Calculations on LaPS (Pnma) with r2SCAN+rVV10 yield a formation enthalpy of -1.9 eV atom⁻¹.

Calculations on Pt<sub>3</sub>Y (P6<sub>3</sub>/mmc) with GGA-PBE yield an atomic volume of 18 Å³/atom. As measured, Pt3Y (Pm-3m) has a volume of 16.84 Å³/atom (diffraction).

With HSE06 hybrid DFT, we obtain for boron fluoride oxide (BOF) (Pnma) a calculated minimum direct band gap of 8.92 eV.

Calculations on goethite (FeO(OH)) (Pnma) with r2SCAN+rVV10 yield a net magnetization of 0.0 μB/atom.

Calculations on cubic perovskite rubidium lead trifluoride with r2SCAN meta-GGA yield a calculated E<sub>g</sub> of 3.3 eV.

With r2SCAN meta-GGA, we obtain for ScFeCo2 (Fm-3m) an atomic volume of 13 Å³/atom.

With r2SCAN meta-GGA, we obtain for CuCeLiP<sub>2</sub> (P3m1) a bulk modulus K of 83 GPa.

Calculations on LaMgOsSi2 (P4/nmm) with GGA-PBE yield a calculated density of 6.77 g/cc, a ΔE vs. competing phases of 74 meV/atom, a cohesive energy of 5.16 eV atom⁻¹ and a Fermi-level density of states of 0.61 per eV per atom.

With r2SCAN meta-GGA, we obtain for LaRhTl5 (P4/mmm) a formation enthalpy of -0.3 eV atom⁻¹.

With PET-MAD, harmonic (on a structure that the potential relaxed and DFT didn't), we obtain for lithium strontium vanadate (LiSrVO<sub>4</sub>) (I-4) a wavenumber of the lowest-lying q = 0 optical phonon computed with an ML potential (negative for an unstable mode) of 151 cm-1, a highest zone-centre mode wavenumber from an ML force field neglecting LO/TO splitting of 836 cm-1, a minimum phonon frequency over cell-doubling q-points with a machine-learned interatomic potential (negative values denote imaginary frequencies) of 77 cm-1, a MLIP minimum phonon frequency ω<sub>min</sub> (negative if imaginary, otherwise 0) of 0 cm-1, a maximum phonon frequency (machine-learning potential) of 909 cm-1 and an average vibrational frequency calculated with a machine-learned force field of 382 cm-1.

Calculations on AlHg<sub>2</sub>Br<sub>4</sub> (P-1) with r2SCAN+rVV10 yield an atomic volume of 30 Å³/atom.

With r2SCAN+rVV10, we obtain for KSrCl3 (Cmcm) an atomic volume of 30 Å³/atom.

With r2SCAN+rVV10, we obtain for K3Au3P2 (R-3m) a formation enthalpy of -0.5 eV atom⁻¹.

With HSE06+D3, we obtain for TcMo<sub>2</sub>O<sub>8</sub> (C2/m) a formation enthalpy of -1.7 eV atom⁻¹.

Calculations on Be<sub>4</sub>NaO<sub>2</sub>NF<sub>2</sub> (R-3m) with r2SCAN+rVV10 yield an atomic volume of 8 Å³/atom.

With r2SCAN meta-GGA, we obtain for BaMn2SbP (I4mm) a formation enthalpy of -0.9 eV atom⁻¹.